CdZn3Ni8O16 (space group P-4m2) by PBE+U → atomic volume 10.6 Å^3/atom
Pt-Ni compound PtNi$_2$ (space group No. 164) by EAM (force field) → atomic volume 12.0 Å^3/atom
SiGe (space group P63mc), -1.5% biaxial strain in the (11-20) plane by PET-OMAD-S (machine-learned potential) → atomic volume 20.8 Å^3/atom
maricite sodium manganese orthophosphate (space group No. 62), -1% biaxial strain parallel to (100) by CHGNet 0.3.0 (machine-learned potential) (remark: not the ground state) → atomic volume 12.3 Å^3/atom; vs experiment: unstrained NaMnPO4 (Pnma): volume 11.46 Å³/atom (diffraction)
tungsten ruthenium oxide (WRu$_3$O$_8$) (space group No. 10), +4.5% biaxial strain parallel to (001) by PET-MAD-S 1.6 (machine-learned potential) → atomic volume 10.9 Å^3/atom
2H-WSe2 (space group P63/mmc), -2% biaxial strain in the (0001) plane by PET-OMat-S+D3(BJ) (machine-learned potential) → atomic volume 19.4 Å^3/atom; vs experiment: unstrained WSe2 (P63/mmc): volume 20.15 Å³/atom (diffraction)
titanium ruthenium oxide (TiRuO$_3$) (space group No. 161) by SevenNet-l3i5 (machine-learned potential) → atomic volume 10.4 Å^3/atom
K$_2$OsCl$_5$Br (space group No. 107), -3% biaxial strain parallel to (001) by PBE → atomic volume 27.6 Å^3/atom
gamma′-tetranickel nitride, -0.5% biaxial strain parallel to (110) by PBE → atomic volume 10.4 Å^3/atom
MgCdZn2O4 (space group Pm) by SevenNet-0 (machine-learned potential) → atomic volume 14.1 Å^3/atom
BAlN$_2$ (space group No. 187) by r2SCAN → atomic volume 9.7 Å^3/atom
Cu-Al compound CuAl (space group No. 221) by AM05 → atomic volume 13.0 Å^3/atom; vs experiment: CuAl (C2/m): volume 14.03 Å³/atom (diffraction)